Task: estimate the DFT-LDA result for Pb2FeTaO6 (space group P4/mmm) (remark: not the ground state).
Answer: net magnetic moment μ 0.4 μ_B/atom

Task: estimate the PET-OMat-S (machine-learned potential) result for V$_2$TaNbC$_4$ (space group C2/m, monoclinic).
Answer: formation energy from the elements -0.5 eV atom⁻¹

Task: estimate the DD-r²SCANH result for Na$_5$H$_4$F (space group R$\bar{3}$m, rhombohedral).
Answer: calculated bandgap 6.5 eV

Q: What does DFT (PBEsol) give for Sb (space group Im-3m) (at 1 GPa)?
A: The V/N is 26 Å³/atom.
In the lab, Sb (R-3m) at ambient pressure shows a volume of 29.99 Å³/atom (78 K, diffraction).